First-principles data

DFT-r2SCAN predicts that TiAu2Zn6 (C2/m) has a theoretical band-gap energy (incl. SOC) of 0.00 eV.

DFT-HSE06 gives monoclinic Bi₃Sb₂ (Cm, no. 8) a theoretical band-gap energy (incl. SOC) of 0.00 eV.

DFT-HSE06 predicts that hexagonal PbS₆Ta₃ (P6₃/mcm, no. 193) has a theoretical band-gap energy (incl. SOC) of 0.00 eV. When it is measured, the band gap is 0 eV (a metal, no gap).

DFT-r2SCAN gives Hf3Zr3GeSb2 (P-62m) a theoretical band-gap energy (incl. SOC) of 0.00 eV.

DFT-r2SCAN predicts that Ca2RhSn6 (Amm2) has a theoretical band-gap energy (incl. SOC) of 0.00 eV.

DFT-r2SCAN predicts that Ta4BAs (P4/mcc) has a theoretical band-gap energy (incl. SOC) of 0.00 eV.

r2SCAN+rVV10 predicts that rhombohedral Bi₂MgSc (R3m, no. 160) has a theoretical band-gap energy (incl. SOC) of 0.00 eV.

DFT-HSE06 predicts that SrTaO3 (Imma) has a theoretical band-gap energy (incl. SOC) of 0.00 eV.

DFT-r2SCAN predicts that YbPtP (P-6m2) has a theoretical band-gap energy (incl. SOC) of 0.00 eV.

DFT-r2SCAN predicts that hexagonal In₅SnSr₅ (P6̄m2, no. 187) has a theoretical band-gap energy (incl. SOC) of 0.00 eV.

DFT-r2SCAN gives orthorhombic Ag₃Ca₂Sn₅ (Cmc2₁, no. 36) a theoretical band-gap energy (incl. SOC) of 0.00 eV.

DFT-r2SCAN gives Sc2ReSi2 (P4/mbm) a theoretical band-gap energy (incl. SOC) of 0.00 eV.